According to DFT (r2SCAN), monoclinic W<sub>5</sub>Cr<sub>2</sub> [C2/m] (+1.2% biaxial strain in the (010) plane) has an atomic volume of 15.0 Å^3/atom.
At the CHGNet 0.3.0 (machine-learned potential) level, WCrO6 [P4/nmm] (at 10 GPa) shows an atomic volume of 12.9 Å^3/atom.
According to PET-OMat-S (machine-learned potential), rock-salt YO has an atomic volume of 13.9 Å^3/atom.
At the DFT (PBEsol) level, TiNbV2N4 [P4/mmm] (-1% biaxial strain in the (110) plane) shows an atomic volume of 9.1 Å^3/atom.
At the DFT (PBEsol) level, trigonal Sn<sub>4</sub>Rh [P3<sub>1</sub>21] (at 1 GPa) shows an atomic volume of 22.5 Å^3/atom.
Experimentally, unstrained SnHgAg2Se4 (Pmn21) has a volume of 27.13 Å³/atom (diffraction). At the DFT (PBEsol) level, wurtzite-stannite SnHgAg<sub>2</sub>Se<sub>4</sub> (-2% uniaxial strain along [001]) shows an atomic volume of 27.2 Å^3/atom.
According to r2SCAN+D3(BJ), monoclinic AuPTe<sub>2</sub> [Pm] has an atomic volume of 28.5 Å^3/atom.
According to hybrid DFT (HSE06), Y2Sc2BiS3 [Cmmm] has an atomic volume of 21.7 Å^3/atom.